Na2MgCoF7 (Imma) by PBE+U -> cell parameter a 7.253 Å, b-axis lattice constant 10.34 Å, length of lattice vector c 7.463 Å
FeNi6O8 (R-3m) by PBE+U -> cell parameter a 5.960 Å, length of lattice vector c 14.52 Å
Cu4OS (P-43m), +2% uniaxial strain along [111] by DFT (PBEsol) -> cell parameter a 4.540 Å, ρ 5.367 g/cm^3, mean nearest-neighbour (NN) spacing 1.880 Å, minimum first-shell distance around S 2.095 Å, first-shell S bond distance (max.) 2.096 Å, mean transverse normal strain -1.035 %
tetragonal ordered BaZr$_{0.5}$Ti$_{0.5}$O$_3$ (No. 123), -0.5% uniaxial strain along [001] by DFT (PBEsol) -> cell parameter a 4.100 Å, length of lattice vector c 8.079 Å, ρ 6.234 g/cm^3, mean nearest-neighbour (NN) spacing 2.166 Å, minimum first-shell distance around O 1.925 Å, first-shell O bond distance (max.) 2.115 Å
monoclinic ordered Cs$_{0.5}$Rb$_{0.5}$ScSe$_2$ (No. 12) by DFT (PBE) -> cell parameter a 16.39 Å, b-axis lattice constant 4.064 Å, length of lattice vector c 7.034 Å, ρ 4.468 g/cm^3, mean nearest-neighbour (NN) spacing 2.938 Å, angle between the a and c axes of the conventional cell 98.11 °
trigonal Se$_4$Sn$_3$Te$_2$ (No. 164), -2% biaxial strain in the (0001) plane by PBE+D3(BJ) -> cell parameter a 3.825 Å, length of lattice vector c 18.78 Å, ρ 6.471 g/cm^3, mean nearest-neighbour (NN) spacing 2.792 Å, minimum first-shell distance around Sn 2.724 Å, first-shell Sn bond distance (max.) 2.918 Å
Ti2HfCN2 (P3m1), +2% biaxial strain in the (0001) plane by DFT (PBE) -> cell parameter a 3.178 Å, length of lattice vector c 7.478 Å, ρ 7.979 g/cm^3, mean nearest-neighbour (NN) spacing 2.195 Å, minimum first-shell distance around C 2.202 Å, first-shell C bond distance (max.) 2.253 Å
rhombohedral Nb$_2$O$_6$Pb (No. 146), -1% biaxial strain in the (0001) plane by DFT (PBE) -> cell parameter a 10.53 Å, length of lattice vector c 11.85 Å, ρ 6.426 g/cm^3, mean nearest-neighbour (NN) spacing 1.970 Å, minimum first-shell distance around O 1.817 Å, first-shell O bond distance (max.) 2.324 Å [measured: unstrained Nb2O6Pb (phase not stated): density 6.6 g/cm³ (298 K)]
MoV3Se8 (C2/m), -2.4% biaxial strain in the (001) plane by DFT (PBEsol) -> cell parameter a 10.58 Å, b-axis lattice constant 6.416 Å, length of lattice vector c 6.290 Å, ρ 6.848 g/cm^3, mean nearest-neighbour (NN) spacing 2.437 Å, minimum first-shell distance around Se 2.425 Å
trigonal S$_{10}$Sn$_4$Zr (No. 164), -1.6% biaxial strain in the (0001) plane by PBE+D3(BJ) -> cell parameter a 3.602 Å, length of lattice vector c 29.25 Å, ρ 4.481 g/cm^3, mean nearest-neighbour (NN) spacing 2.562 Å, minimum first-shell distance around Zr 2.551 Å, first-shell Zr bond distance (max.) 2.551 Å
rhombohedral SbScSe$_2$Te (No. 160) by PBE+D3(BJ) -> cell parameter a 3.979 Å, length of lattice vector c 28.59 Å, ρ 5.745 g/cm^3, mean nearest-neighbour (NN) spacing 2.793 Å
tetragonal CrN$_2$Nb (No. 123), spins ferromagnetic by DFT (PBEsol) -> cell parameter a 3.026 Å, length of lattice vector c 4.217 Å, ρ 7.435 g/cm^3, mean nearest-neighbour (NN) spacing 2.109 Å
trigonal HgN$_2$Si (No. 156), -2.4% biaxial strain in the (11-20) plane by DFT (PBE) -> cell parameter a 3.099 Å, length of lattice vector c 5.816 Å, ρ 8.602 g/cm^3, mean nearest-neighbour (NN) spacing 1.837 Å, minimum first-shell distance around Si 1.628 Å, first-shell Si bond distance (max.) 1.628 Å
tetragonal Co$_{12}$MoNb$_3$ (No. 123), +2% biaxial strain in the (001) plane by DFT (PBE) -> cell parameter a 7.383 Å, length of lattice vector c 3.550 Å, ρ 9.284 g/cm^3, mean nearest-neighbour (NN) spacing 2.545 Å, minimum first-shell distance around Mo 2.528 Å, first-shell Mo bond distance (max.) 2.574 Å
PtSe$_8$Sn$_2$Zr, two-dimensional (2D) nanosheet by DFT (PBEsol) -> cell parameter a 6.567 Å, b-axis lattice constant 7.396 Å, mean nearest-neighbour (NN) spacing 2.589 Å, z$_{max}$ − z$_{min}$ of the atomic positions 3.229 Å, minimum first-shell distance around Sn 2.692 Å, first-shell Sn bond distance (max.) 2.700 Å
tetragonal ordered Hf$_{0.5}$Ti$_{0.5}$S$_2$ (No. 115) by DFT (PBEsol) -> cell parameter a 4.252 Å, length of lattice vector c 6.179 Å, ρ 5.271 g/cm^3, mean nearest-neighbour (NN) spacing 2.458 Å
cubic AgPt$_3$ (No. 221) by DFT (LDA) -> cell parameter a 3.918 Å, ρ 19.13 g/cm^3, mean nearest-neighbour (NN) spacing 2.771 Å [measured: a = 3.89 Å (L1_2)]
rhombohedral ordered InAl$_{0.5}$Ga$_{0.5}$O$_3$ (No. 146) by DFT (PBEsol) -> cell parameter a 5.209 Å, length of lattice vector c 13.59 Å, ρ 6.587 g/cm^3, mean nearest-neighbour (NN) spacing 1.958 Å, minimum first-shell distance around Ga 1.947 Å, first-shell Ga bond distance (max.) 2.094 Å
monoclinic ClH$_2$Na$_2$P (No. 6) by DFT (PBE) -> cell parameter a 3.960 Å, b-axis lattice constant 3.580 Å, length of lattice vector c 7.928 Å, ρ 1.693 g/cm^3, mean nearest-neighbour (NN) spacing 2.114 Å, angle between the a and c axes of the conventional cell 92.92 °
monoclinic Cl$_2$N$_2$Pb$_2$Si (No. 12), at 4 GPa by rVV10 -> cell parameter a 11.23 Å, b-axis lattice constant 3.722 Å, length of lattice vector c 6.573 Å, ρ 6.583 g/cm^3, mean nearest-neighbour (NN) spacing 2.162 Å, minimum first-shell distance around N 1.665 Å
orthorhombic ordered Sn$_{0.75}$Si$_{0.25}$O$_2$ (No. 65), at 5 GPa by DFT (PBE) -> cell parameter a 6.531 Å, b-axis lattice constant 6.546 Å, length of lattice vector c 6.186 Å, ρ 6.432 g/cm^3, mean nearest-neighbour (NN) spacing 1.913 Å, minimum first-shell distance around Sn 2.011 Å
hexagonal ordered Mo$_{0.5}$W$_{0.5}$Ru$_2$Co (No. 187) by DFT (PBE) -> cell parameter a 2.733 Å, length of lattice vector c 17.00 Å, ρ 12.11 g/cm^3, mean nearest-neighbour (NN) spacing 2.609 Å, minimum first-shell distance around Co 2.570 Å, first-shell Co bond distance (max.) 2.733 Å
HfZrN (Pm) by DFT (r2SCAN) -> cell parameter a 5.385 Å, b-axis lattice constant 3.269 Å, length of lattice vector c 10.70 Å, ρ 10.00 g/cm^3, mean nearest-neighbour (NN) spacing 2.237 Å, angle between the a and c axes of the conventional cell 90.64 °
monoclinic Cl$_4$Zr (No. 13), +1.5% biaxial strain in the (010) plane by PBE+D3(BJ) -> cell parameter a 6.420 Å, b-axis lattice constant 7.330 Å, length of lattice vector c 6.301 Å, ρ 2.755 g/cm^3, mean nearest-neighbour (NN) spacing 2.399 Å, minimum first-shell distance around Cl 2.327 Å [measured: Cl4Zr (P2/c): a = 6.361, b = 7.407, c = 6.256 Å (X-ray diffraction, on the paper's own axes); unstrained Cl4Zr (P2/c): density 2.8 g/cm³ (298 K)]